L21 AlCo2Mn, (001)-plane biaxial strain: +1.6%, cell clamped out of plane; HSE12s; total magnetic moment per atom: 1.96 μB per atom [expt.: unstrained AlCo2Mn (Fm-3m): saturation moment per atom 1.002 μB (polycrystal, 4.2 K, magnetisation at 70 kOe)]
rhombohedral Ga6InP7 [R3m, no. 160], (0001)-plane biaxial strain: -1%; MACE-MPA-0 (machine-learned potential); lowest optical-branch frequency at the BZ center (negative for an imaginary mode): 38.51 1/cm
triclinic Hg3As2I2 [P-1, no. 2]; rVV10 (remark: doubtful: it relaxed to a cell whose proportions differ from the given one's by over 8%; without LO-TO splitting); highest Γ-point phonon frequency: 208 1/cm
TaRuAl [Cmcm]; HSE06; E_form: -0.58 eV/atom
KLi6AsO6 [R-3m]; r²SCAN; volume: 9.2 A^3/atom
triclinic AuHfCl6 [P-1, no. 2]; LDA (remark: without LO-TO splitting); highest Γ-point phonon frequency: 357 1/cm
monoclinic SnLa4Ge3 [Cm, no. 8]; PBEsol; lowest optical-branch frequency at the BZ center (negative for an imaginary mode): 60.07 1/cm
orthorhombic Zn4Se3Te [Pmm2, no. 25]; PET-OMat-S (machine-learned potential) (remark: doubtful: it includes the strain energy of another functional's geometry); E_form: -0.49 eV/atom